At the DFT (PBEsol) level, Al3B3N3SbP2 (P31m) ((0001) biaxial strain, ε = -0.75%) shows a volume per atom of 12.1 Å³/atom.
At the rSCAN level, delta′-Ti2N (ε_[001] = +2.4%, uniaxial) shows a density of states within about 0.2 eV of the Fermi energy of 0.405 states/eV per atom.
According to MACE-MPA-0 (machine-learned potential), CsLiOsO4 (I-4) has an elastic constant C44 of 6.04 GPa, a polycrystalline Poisson's ratio ν (Hill average) of 0.333, a longitudinal wave speed c_L in a polycrystal of 2.841 km/s, a polycrystalline transverse sound velocity of 1.421 km/s and a Debye temperature from elastic constants of 171.0 K.
At the DFT (PBEsol) level, SrAg2Al2 (P4/nmm) shows a lowest ω_opt(Γ) (< 0 if imaginary) of 61.24 cm-1.
According to rVV10, C8H10P2 (P21/c) (remark: without LO-TO splitting) has an ω_max(Γ) of 2993 cm-1.
According to r2SCAN meta-GGA, guanajuatite (Bi2Se3) (ε_[010] = +1.5%, uniaxial) has a volume per atom of 29.8 Å³/atom. Experiment gives unstrained Bi2Se3 (Pnma) a volume of 28.11 Å³/atom (diffraction).
According to DFT (PBEsol), CdSnS2 (Pmmm) has a density of states within about 0.4 eV of the Fermi energy of 0.098 states/eV per atom.
At the PBEsol+DMFT level, TaFe7 (Fm-3m) (using the TaPd7 cell parameters) shows a largest persistent d-electron local moment in the paramagnet of 2.556 μ_B and a largest unscreened (instantaneous) d-shell local moment of 2.801 μ_B.
According to WC, ordered Mg0.4Hg0.6Se (I-4m2) has an electron effective mass m* of 0.05 m_0.
At the MS-B86bl level, Zn2CdSe3 (Cmc21) (remark: doubtful: it includes the strain energy of another functional's geometry) shows a formation energy of -0.61 eV atom⁻¹.
According to DFT (PBEsol), V3Se4 (P-1) (-1.5% uniaxial strain along [001]) has a density of states within about 0.4 eV of the Fermi energy of 0.609 states/eV per atom, a largest on-site spin moment of 1.572 μ_B, a total energy per atom referenced to zero strain of 1.772 meV atom⁻¹ and a stress along the uniaxial loading direction (positive for tension) of -2.363 GPa.
At the GW (G0W0 from PBE) level, argutite (GeO2) (ε_[100] = -0.5%, uniaxial) shows a calculated direct gap E_g,dir of 3.650 eV. In experiments on unstrained GeO2 (rutile, P42/mnm), the band gap is 4.68 eV (10 K, optical absorption).
At the PET-OMat-S (machine-learned potential) level, In4Al2NAs5 (P3m1) (-2% biaxial strain in the (0001) plane) shows a volume per atom of 24.4 Å³/atom.
At the r2SCAN meta-GGA level, LaCrSe3 (R-3) shows a largest on-site spin moment of 3.109 μ_B.
At the DFT (PBEsol) level, FeNi6Zn (P4/mmm) shows a density of states within about 0.2 eV of the Fermi energy of 0.788 states/eV per atom, a DOS spin polarization near E_F of -48.82 %, a largest on-site spin moment of 2.707 μ_B, a MCA energy (positive for easy-axis anisotropy) of 0.002 meV atom⁻¹, a magnetocrystalline anisotropy energy density (positive for an easy axis) of 0.031 MJ/m³ and an orbital moment m_orb of the most strongly magnetic element of 0.048 μ_B.
At the AM05 level, Rb2SiH5F (I4mm) (remark: without LO-TO splitting) shows an ω_max(Γ) of 1774 cm-1.
According to rMS-RPBEl, PtNi4Al5 (P4/m) (remark: doubtful: it includes the strain energy of another functional's geometry) has a formation energy of -0.76 eV atom⁻¹.
According to MS0, Al3B2As5 (Imm2) has an orientationally averaged effective hole mass (harmonic average) of 0.258 m_0.
At the r2SCAN meta-GGA level, Fe4MnPd2Ni (P4/mmm) shows a density of states within about 0.2 eV of the Fermi energy of 0.415 states/eV per atom, a DOS spin polarization near E_F of -36.13 % and a largest on-site spin moment of 3.768 μ_B.
At the PET-OMat-S (machine-learned potential) level, InGa2BSb4 (R3m) shows a Voigt–Reuss–Hill shear modulus of 23.79 GPa, a Hill Young's modulus E_H of 61.26 GPa, an elastic constant C11 of 78.40 GPa, an elastic constant C12 of 30.10 GPa, an elastic constant C13 of 28.68 GPa and an elastic constant C33 of 103.6 GPa.
At the r2SCAN meta-GGA level, CsRbK2Sr4Bi4 (I4mm) (+1.6% biaxial strain in the (001) plane) shows an electron effective mass m* of 0.19 m_0.
At the r2SCAN0 level, GeZrO3 (R3m) shows a calculated band gap of 5.65 eV.
According to DFT (PBEsol), ScMn3Pd12 (P4/mmm) has a volume per atom of 14.6 Å³/atom.
At the PBE0 level, ScBi3Sb2Te9 (P3m1) shows a calculated band gap of 1.18 eV.
At the r2SCAN meta-GGA level, HfZrNiCo (F-43m) shows a polycrystalline Poisson's ratio ν (Hill average) of 0.378, a longitudinal wave speed c_L in a polycrystal of 4.631 km/s, a polycrystalline transverse sound velocity of 2.054 km/s and a Debye temperature from elastic constants of 275.2 K.
According to PET-OMat-S (machine-learned potential), Sc4RhCu2Al (R-3m) has a B_0 of 94 GPa.
According to PET-MAD-S 1.6 (machine-learned potential), Cs2SnGeI6 (R3m) (ε_[11-20] = +2%, uniaxial) (remark: doubtful: the cells may differ in a second way, such as a distortion that only some of them made, so their differences needn't come from the stated change) has a total energy per atom referenced to zero strain of -0.409 meV atom⁻¹ and a stress along the uniaxial loading direction (positive for tension) of 0.285 GPa.
According to r2SCAN+rVV10, Mo2Sn3S6Se4 (P3m1) has a formation energy of -0.48 eV atom⁻¹.
According to PET-MAD-S 1.6 (machine-learned potential), CsHgTlCl6 (P312) has a Voigt–Reuss–Hill shear modulus of 4.33 GPa, a Hill Young's modulus E_H of 11.85 GPa, an elastic constant C11 of 26.12 GPa, an elastic constant C12 of 16.11 GPa, an elastic constant C13 of 10.81 GPa and an elastic constant C33 of 16.42 GPa.
According to MACE-MPA-0 (machine-learned potential), CuAl3P2Se2 (P-4m2) has a lowest ω_opt(Γ) (< 0 if imaginary) of 53.67 cm-1.
According to PET-OMat-S (machine-learned potential), CrPt5 (P4/mmm) ((001) biaxial strain, ε = +0.5%) has a total energy per atom referenced to zero strain of 0.572 meV atom⁻¹ and an average in-plane stress (tensile positive) of 1.217 GPa.
At the r2SCAN meta-GGA level, MnNi5Ga2 (I4/mmm) (remark: not the ground state) shows a density of states within about 0.2 eV of the Fermi energy of 0.601 states/eV per atom, a DOS spin polarization near E_F of -34.81 % and a largest on-site spin moment of 3.675 μ_B.